First-principles data

* AlZr₃N (Cmcm): PET-OMAD-S (machine-learned potential) V/N 17.1 Å³/atom
* Cu₂RbCsSSe (Amm2): PET-MAD-S 1.6+D3(BJ) (machine-learned potential) V/N 32.6 Å³/atom
* W₂S₃I₂Br₂ (P1): r2SCAN+rVV10 V/N 29.4 Å³/atom
* Mg2AsP7 (P1), -3% uniaxial strain along [001]: hybrid DFT (HSE06) V/N 19.7 Å³/atom
* Al₃Pt₂ (P-3m1): BLYP V/N 17.2 Å³/atom
* C₃₂H₃₀O₈S₂ (P-1), P = 1 GPa: r2SCAN+D3(BJ) V/N 8.9 Å³/atom [observed: C32H30O8S2 (P-1) at ambient pressure: volume = 9.78 Å³/atom (100 K, diffraction)]
* Li3NbS2Se2 (Cmm2), +1.6% biaxial strain in the (100) plane: PET-OMat-S (machine-learned potential) V/N 30.1 Å³/atom
* NiFe (P42/mmc), started as Pmmm: DFT (PBEsol) V/N 10.8 Å³/atom [observed: NiFe (P4/mmm): volume = 11.49 Å³/atom (diffraction)]